disodium oxide (Na₂O) [P-3m1]
functional: DFT-PBEsol
cell volume per atom: 18.7 Å³/atom
lab value: Na2O (Fm-3m): volume = 14.25 Å³/atom (diffraction)

intermetallic La₄IrRh₃Au₂ [Cm]
functional: DFT-r2SCAN
cell volume per atom: 23.2 Å³/atom

VMoN2 [P-6m2]
functional: DFT-PBEsol
cell volume per atom: 9.1 Å³/atom

intermetallic V₁₁Fe [Immm]
functional: DFT-PBEsol
cell volume per atom: 12.6 Å³/atom

Cu5Ge [Cmmm]
functional: DFT-PBEsol
cell volume per atom: 11.9 Å³/atom

intermetallic Cr₂Rh₃ [I4/mmm]
functional: PET-OMat-S (machine-learned potential)
cell volume per atom: 13.2 Å³/atom

ReSeTe [F-43m]
functional: DFT-PBEsol
cell volume per atom: 21.9 Å³/atom

stannic oxide (SnO₂) [Pnma]
functional: rigid-ion Morse (force field)
cell volume per atom: 13.6 Å³/atom
lab value: SnO2 (P42/mnm): volume = 11.91 Å³/atom (diffraction)